Simulation summary

crystal & symmetry & case & method & remark & result & experimental value \\
\hline
Rb2MnFeC6N6 & Fm-3m & -0.5% uniaxial strain along [111] & r2SCAN & - & net spin moment 0.06 μ_B/atom & - \\
C$_{6}$H$_{4}$ClN$_{3}$ & P$\bar{1}$, #2 & P = 0.5 GPa & r²SCAN+rVV10 & - & volume per atom 9.9 Å³/atom & C6H4ClN3 (P-1) at ambient pressure: volume 10.63 Å³/atom (100 K, diffraction) \\
Hf$_{5}$CrN$_{6}$ & C2/m, #12 & - & HSE06 & not the ground state & volume per atom 11.2 Å³/atom & - \\
ordered Ge$_{0.75}$Si$_{0.25}$ & P2$_{1}$/m, #11 & ε$_{biax}$ = +1% in the (001) plane & Tersoff (force field) & - & min. optical phonon freq. at Γ (imag. as negative) 107.4 cm-1 & - \\